* orthorhombic GaHBr in Immm, No. 71: HISS computed minimum direct band gap 3.135 eV
* pyrochlore Lu2Zr2O7: PBE0 computed minimum direct band gap 4.806 eV
* hexagonal N in P6_3/mmc, No. 194: rVV10 computed minimum direct band gap 6.671 eV [experimental value: N2 (Pa-3): optical gap 8.5 eV (film, 6 K, VUV absorption)]
* orthorhombic ordered Mg0.25Zn0.75O in Cmmm, No. 65: DFT-LDA computed minimum direct band gap 1.655 eV [experimental value: Mg0.25Zn0.75O (alloy, wurtzite, P63mc): band gap 3.8 eV (film, 300 K, optical absorption)]